Computed values

## Ge6 Si5 Sn1 (space group Cm, monoclinic), V_Si⁰ defect (site 2 of 5), 36-atom cell, from the pure elements
PBEsol results
formation enthalpy: 2.64 eV

## titanium tin sulfide TiSnS₄ (space group Imma, orthorhombic), Sb_Sn defect, 1 in 6
PET-OMAD-S+D3(BJ) (machine-learned potential) results
substitution energy: 0.49 eV

## ordered TiTa₀.₅Nb₀.₅Ru₂ (space group R3̄m, rhombohedral), Nb_Ru⁰ defect (next to 1 Nb, 3 Ta and 4 Ti), 32-atom cell
PBEsol results
electronic density of states near the Fermi level (within about 0.4 eV): 0.769 states/eV per atom

## Ru-Ni-Al compound RuNiAl₂ (space group Fm3̄m, cubic), V_Ru⁰ defect, 32-atom cell, from the pure elements
PBEsol results
formation enthalpy: 0.78 eV

## wurtzite CdS (space group P63mc), (11-20) surface, 4.2 Å film
PBE results
electron affinity (EA): 3.83 eV
observed: CdS (P63mc): electron affinity = 4.8 eV (single crystal, photoemission)

## rutile IrO₂, Oᵢ⁰ defect, 24-atom cell, O-rich
PBE results
remark: doubtful: it includes the strain energy of another functional's geometry
formation enthalpy: 4.12 eV

## rhombohedral Bi (space group R-3m), (0001) surface, 11.6 Å film
PBE results
remark: doubtful
electronic density of states near the Fermi level (within about 0.2 eV): 0.098 states/eV per atom

## C4 Nb1 Si3 (space group R3m, rhombohedral)
PBEsol results
heat of formation: -0.04 eV/atom